Q: What does HSE06 give for molybdenum(VI) oxide [Cc]?
A: The calculated direct band gap is 3.506 eV and the optical transition energy (median) is 6.034 eV.
In experiments on MoO3 (orthorhombic alpha-MoO3, Pnma), the smallest direct gap is 3.2 eV (nanostructure, diffuse reflectance spectroscopy).

Task: estimate the MACE-MPA-0 (machine-learned potential) result for In$_4$GaAs$_2$Sb$_3$ [I$\bar{4}$m2] (+3% uniaxial strain along [100]).
Answer: E(ε) − E(0) 4.797 meV per atom and applied uniaxial stress (σ > 0 for tension) 1.573 GPa

Q: What does v2-sregTM give for WRhNi2 [P4/mmm]?
A: The calculated electronic band gap is 0.00 eV.

Q: What does r2SCAN give for BiInAu$_3$ [P3m1]?
A: The DOS within ~0.2 eV of E$_F$ is 0.322 states/eV per atom.

Task: estimate the PBEsol result for CuNiCoAl [Pmmm].
Answer: bulk modulus B$_0$ 190 GPa

Q: What does r2SCAN give for Ni$_2$BaSi [R3m] (remark: doubtful)?
A: The Fermi-surface average of v$_F$ is 3.539 10⁵ m/s.

Q: What does r2SCAN give for TeSeO$_4$ [Ima2] (-4.5% biaxial strain in the (100) plane, other dimensions held)?
A: The mean nearest-neighbour distance is 1.777 Å, the shortest center-to-vertex distance in the Te coordination polyhedron is 1.913 Å and the maximum first-shell bond length around tellurium is 2.231 Å.

Task: estimate the MACE-MPA-0 (machine-learned potential) result for Mg5HgS4Se2 [P3m1] (-1.5% biaxial strain in the (11-20) plane).
Answer: E(ε) − E(0) 2.328 meV per atom and half-trace of the in-plane stress tensor (compression negative) -0.976 GPa

Q: What does HSE06 give for InB$_3$NP$_3$ [Pm] (at 6 GPa)?
A: The calculated electronic band gap is 0.00 eV.

Task: estimate the PBEsol result for BaGd2S3 [C2/m] (on the lattice of BaGd2Se3).
Answer: mean nearest-neighbour distance 2.943 Å and average distance from the S site to its 6 nearest neighbors 3.002 Å

Task: estimate the HSE06 result for As$_2$Ge$_3$S$_3$Te$_3$ [R3m].
Answer: DOS within ~0.4 eV of E$_F$ 0.161 states/eV per atom

Q: What does r2SCAN give for Ni3CuAl2 [P3m1] (+1.2% biaxial strain in the (11-20) plane)?
A: The perpendicular strain ε$_⊥$ along the (11$\bar{2}$0) normal is -0.947 %.

Q: What does PBEsol give for L12 GaFe$_3$ (-2.25% uniaxial strain along [111], other dimensions held)?
A: The DOS within ~0.2 eV of E$_F$ is 0.581 states/eV per atom, the Fermi-surface average of v$_F$ is 2.656 10⁵ m/s, the spin polarisation in the vicinity of the Fermi level is 4.62 %, the max. atomic spin moment m$_s$ is 2.266 μB, the MAE (positive for easy axis) is -0.012 meV per atom and the magnetocrystalline anisotropy energy density (positive for an easy axis) is -0.164 MJ/m³.
In the lab, unstrained GaFe3 (Fm-3m) shows an ordered moment of 1.7 μB (for Fe).

Q: What does r2SCAN+rVV10 give for Sn2SBr2 [R-3m]?
A: The calculated electronic band gap is 0.92 eV.

Q: What does PBEsol give for AlZn$_2$Ba [Cmcm]?
A: The DOS within ~0.2 eV of E$_F$ is 0.523 states/eV per atom.

Q: What does HSE06 give for wurtzite GaAs [P63mc] (-3% biaxial strain in the (11-20) plane)?
A: The a is 3.932 Å, the lattice parameter c is 6.395 Å, the crystal density is 5.477 g cm⁻³, the mean nearest-neighbour distance is 2.410 Å, the shortest center-to-vertex distance in the Ga coordination polyhedron is 2.410 Å and the maximum first-shell bond length around gallium is 2.438 Å.
Experimentally, unstrained GaAs (P63mc) has a = 3.989, c = 6.564 Å (powder). Experimentally, unstrained GaAs (zincblende, F-43m) has a density of 5.316 g/cm³ (300 K).

Q: What does HSE06 give for NiFe$_7$ [Pmmm] (-2.25% biaxial strain in the (001) plane, other dimensions held)?
A: The magnetization M is 2.63 μB per atom.

Q: What does LDA give for ZrCaN$_2$ [R$\bar{3}$m]?
A: The calculated direct band gap is 0.891 eV.

Q: What does r2SCAN+SOC give for Cu$_3$Co$_4$ [I4/mmm]?
A: The DOS within ~0.2 eV of E$_F$ is 0.669 states/eV per atom, the max. atomic spin moment m$_s$ is 1.861 μB and the largest single-atom μ$_{orb}$ (magnitude) is 0.074 μB.

Task: estimate the PBEsol result for K$_5$HF$_4$ [R$\bar{3}$m].
Answer: hole effective mass (harmonic mean over directions) 4.029 m0

Task: estimate the r2SCAN+D4 result for LuAlB2O6 [R-3] (+1.6% biaxial strain in the (0001) plane).
Answer: calculated electronic band gap 6.35 eV

Task: estimate the HSE06 result for PtHgF6 [R-3, #148] (+0.8% uniaxial deformation along [0001]).
Answer: calculated electronic band gap 3.67 eV

Task: estimate the PBEsol result for KHSe [P2$_1$/m].
Answer: ε(0) 6.4

Task: estimate the HSE06 result for LiNaPb2Cl6 [R3].
Answer: calculated electronic band gap 4.80 eV

Task: estimate the HSE06 result for Pb$_2$CaCs$_2$Te$_4$ [C2/m].
Answer: calculated direct band gap 1.356 eV

Task: estimate the r2SCAN result for ZrCdN$_2$ [I4$_1$/amd] (remark: doubtful: two programs disagree under PBEsol).
Answer: C$_{11}$ 331.3 GPa, Poisson's ratio (Hill) 0.290 and longitudinal sound velocity v$_l$ (polycrystalline) 6.387 km s⁻¹

Q: What does PBEsol give for Nb$_2$SN [P6$_3$/mmc]?
A: The cell volume per atom is 13.2 Å³ per atom.

Task: estimate the GFN1-xTB (tight binding) result for In$_4$Al$_3$P$_5$Bi$_2$ [R3m] (remark: doubtful: it relaxed to a cell whose proportions differ from the given one's by over 8%).
Answer: cell volume per atom 21.4 Å³ per atom

Task: estimate the LDA result for Ru$_5$Mo [Cmmm].
Answer: cell volume per atom 13.4 Å³ per atom

Task: estimate the PET-OMAD-S+D3(BJ) (machine-learned potential) result for GaSc$_4$N$_5$ [I$\bar{4}$m2].
Answer: Voigt–Reuss–Hill shear modulus 43.85 GPa, VRH Young's modulus 120.1 GPa, C$_{11}$ 238.2 GPa, C$_{12}$ 86.52 GPa, C$_{13}$ 136.8 GPa and C$_{33}$ 184.7 GPa

Task: estimate the SevenNet-0 (machine-learned potential) result for SnGeO$_4$ [Cmmm].
Answer: bulk modulus B$_0$ 197 GPa

Task: estimate the WC result for Mg$_3$ZnS$_4$ [P$\bar{4}$3m].
Answer: cell volume per atom 25.3 Å³ per atom